Calculated properties

BaCd in Pm-3m, (110) surface, 14.7 Å thick film | TASK | mean density of states in a window of roughly ±0.2 eV centred on E_F 0.777 states/eV per atom
dittmarite-type KH2MnPO5, (100) surface, 11.3 Å thick film | LDA+U (remark: not the ground state) | ionization potential (IP) 5.4 eV
Pd8AgZn2 in Immm, (001) surface, 11.9 Å thick film | r2SCAN+SOC | γ_surf 1.6 J m-2
Ca8BiSbTe4Br2 in C222 | WC (remark: doubtful) | conduction-band effective mass 0.28 m_e
Fe4Pt in I4/m, Co substituting for Pt, 1 in 5 | MACE-MPA-0 (machine-learned potential) | substitution energy 0.4 eV
Zn2NBr in Pna2_1, (100) surface, 12.4 Å thick film | vdW-DF-cx | calculated energy gap 1.6 eV [measured: bulk Zn2NBr (Pna21): band gap 3.28 eV]
hexagonal gadolinium indate, Zr_In, substitution level 1/6 | PBEsol | unit-cell edge length a 6.345 angstrom | cell parameter along the c axis 12.34 angstrom | average distance from the impurity site to the 5 nearest atoms 2.040 angstrom | ΔV/V (per-atom volumes) 0.677 %
SrInClBr2 in P2_1/m, (010) surface, 11.8 Å thick film | r2SCAN | ionization potential (IP) 5.8 eV
monoclinic lead(II) selenate, neutral V_O (site 3 of 4), 24-atom supercell, referenced to the pure elements | r2SCAN+rVV10 | formation energy 1.2 eV
Ti4Mo in P2_1/m, (010) surface, 6.5 Å thick film | MACE-MPA-0 (machine-learned potential) | γ_surf 1.7 J m-2
CoNi in C2/m, (001) surface, 11.3 Å thick film | PBEsol | mean density of states in a window of roughly ±0.2 eV centred on E_F 1.167 states/eV per atom | spin polarization near the Fermi level -73.65 % | largest atomic spin magnetic moment 1.736 μ_B
Nb2Ru, (001)-oriented film, about 10 Å thick, with tantalum in place of the outermost niobium | PBEsol | mean density of states in a window of roughly ±0.2 eV centred on E_F 1.392 states/eV per atom
Zr3C2N in P-3m1, (10-10) surface, 5.7 Å thick film | PBEsol | γ_surf 3.9 J m-2
HfPtPdCu in I-4m2, neutral Pd-on-Pt antisite, 32-atom cell, from the pure elements | PBEsol | formation energy 0.5 eV
Mg2Sc2Pd in I4/mmm, neutral Pd_Sc, 25-atom supercell | PBEsol (remark: doubtful: the average over energy may be far from the value at the Fermi level itself, and can even change the other way) | mean density of states in a window of roughly ±0.4 eV centred on E_F 0.682 states/eV per atom
PdAl4Si in R-3m, (11-20) surface, 8.5 Å thick film | vdW-DF-cx (remark: doubtful: it includes the strain energy of another functional's geometry) | γ_surf 1.2 J m-2
CZSiS (Cu2ZnSiS4) in Pmn2_1, Ni_Zn, substitution level 1/4 | HSE06 | unit-cell edge length a 7.325 angstrom | lattice constant b 6.454 angstrom | cell parameter along the c axis 6.176 angstrom | average distance from the impurity site to the 4 nearest atoms 2.329 angstrom | ΔV/V (per-atom volumes) -0.419 %
K2VBr6 in C2/m | HSE06 | calculated energy gap 1.8 eV
Ta3RhCo8 in P2/m, Sc_Ta (next to 12 Co), substitution level 1/6 | optPBE-vdW | mean density of states in a window of roughly ±0.4 eV centred on E_F 1.151 states/eV per atom
Ba2OsH6 in Fm-3m, neutral V_H, 36-atom supercell | PBEsol | calculated largest eigenvalue gap in the neighborhood of the Fermi level 0.652 eV | calculated energy gap between occupied and unoccupied states 0.652 eV
La3Rh4Ga2 in C2/m, (010) surface, 6.3 Å thick film | PET-OMat-S (machine-learned potential) | γ_surf 1.0 J m-2
SrPdSb in P-6m2 | PET-OMat-S (machine-learned potential) | V/N 28 Å³ per atom
Y2ScRh3 in P4/mmm | MS1 (remark: doubtful) | mean density of states in a window of roughly ±0.2 eV centred on E_F 0.353 states/eV per atom
In3Ga5Se6S2 in P3m1, neutral Li interstitial, 48-atom cell | optB88-vdW | calculated largest eigenvalue gap in the neighborhood of the Fermi level 0.612 eV | calculated energy gap between occupied and unoccupied states 0.000 eV
AgPd7Al in Imm2 | r2SCAN | average distance between Ag and its 12 nearest neighbours 2.795 angstrom
Ca2BiF in P4/nmm, (001) surface, 8.8 Å thick film | HSE06 | ionization potential (IP) 3.4 eV
SC16 gallium monoarsenide, (001) surface, 6.9 Å thick film | PET-OMat-S (machine-learned potential) | γ_surf 0.2 J m-2 [measured: GaAs (zinc-blende, F-43m): surface energy 0.86 J/m² ((110) face)]
BiSb3Te6 in Pm, two-dimensional structure, layer count 1 | LDA | cleaving energy 0.2 J m-2
Hg2SiS4 in I-42m, (101) surface, 5.0 Å thick film | r2SCAN | E_vac − E_CBM 4.0 eV
HfTiPd4Al2 in P-6m2, (11-20) surface, 10.6 Å film | HSE06 (remark: doubtful: it includes the strain energy of another functional's geometry) | γ_surf 1.9 J m-2
NbW3Se4Te4 in Pm, neutral Nb_Te (site 2 of 4), 24-atom supercell | r2SCAN+rVV10 | mean outward relaxation of the nearest neighbours around the defect -0.181 angstrom | max. displacement of host atoms 0.340 angstrom
L12 Pd3Ag, (111) surface, 11.3 Å thick film | r2SCAN | mean nearest-neighbor separation 2.771 angstrom | slab thickness between the outermost nuclei 9.298 angstrom | shortest interatomic distance 2.763 angstrom